{"formula": "Hf2Nb2CN2", "sg": "Imm2", "xc": "PET-OMAD-S (machine-learned potential)", "volume [Å³/atom]": 13}
{"formula": "MnS6F2", "sg": "C2/m, No. 12", "xc": "rVV10", "remark": "not the ground state", "volume [Å³/atom]": 19}
{"formula": "magnesium iodide (MgI2)", "sg": "P3m1, No. 156", "xc": "r2SCAN+D3(BJ)", "volume [Å³/atom]": 34, "measured": "MgI2 (P-3m1): volume = 34.18 Å³/atom (150 K, diffraction)"}
{"formula": "ZrAgSn2 intermetallic", "sg": "P4/mmm, No. 123", "xc": "HSE", "volume [Å³/atom]": 21}
{"formula": "BaMg2P2O8", "sg": "P-3", "xc": "HSE", "volume [Å³/atom]": 15}
{"formula": "YFe6Si6", "sg": "P6/mmm", "xc": "GGA-PBEsol", "volume [Å³/atom]": 12}
{"formula": "SrOs2O6", "sg": "P-31m", "xc": "GGA-PBEsol", "volume [Å³/atom]": 14}
{"formula": "NbVMo2Se6Te2", "sg": "Imm2, No. 44", "xc": "r2SCAN+D3(BJ)", "volume [Å³/atom]": 22}
{"formula": "MoReS2Se2", "sg": "Pm, No. 6", "xc": "rev-vdW-DF2", "volume [Å³/atom]": 19}
{"formula": "TaNb2Mo5 intermetallic", "sg": "Fmmm, No. 69", "xc": "MACE-MPA-0 (machine-learned potential)", "volume [Å³/atom]": 17}
{"formula": "Sc6Fe3Zn3B2C", "sg": "C2/m", "xc": "SevenNet-l3i5 (machine-learned potential)", "volume [Å³/atom]": 16}
{"formula": "Co4NiCu2 intermetallic", "sg": "C2/m, No. 12", "xc": "GGA-PBEsol", "volume [Å³/atom]": 11}